First-principles data

LiMgPdSn (space group F-43m, cubic) by LDA => formation energy from the elements -0.6 eV per atom
B2NP (space group P3m1, trigonal) by LDA => formation energy from the elements -0.4 eV per atom
In3P2As (space group I-4m2, tetragonal) by PBEsol => formation energy from the elements -0.2 eV per atom
GeSiC2 (space group P-4m2, tetragonal) by PBEsol => formation energy from the elements 0.1 eV per atom
B1 HfC by PET-OMAD-S (machine-learned potential) => formation energy from the elements -1.0 eV per atom; vs lab value: formation enthalpy -227 kJ/mol (298 K, combustion calorimetry)
L12 Pt3Cd by PBEsol => formation energy from the elements -0.2 eV per atom
WTiN (space group Pmn21, orthorhombic) by BLYP => formation energy from the elements -0.9 eV per atom
AuCu2In (space group P-3m1, trigonal) by PBE => formation energy from the elements 0.1 eV per atom
TaGeC2 (space group R3m) by r²SCAN => formation energy from the elements 0.3 eV per atom
CaAl2C2 (space group P-3m1, trigonal) by LAK => formation energy from the elements -0.3 eV per atom
PdIn (space group Pm-3m) by PBE => formation energy from the elements -0.5 eV per atom; vs lab value: formation enthalpy -122.8 kJ/mol (powder, 320 K, liquid-tin solution calorimetry)
LaNi2B2C (space group I4/mmm, tetragonal) by PBEsol => formation energy from the elements -0.5 eV per atom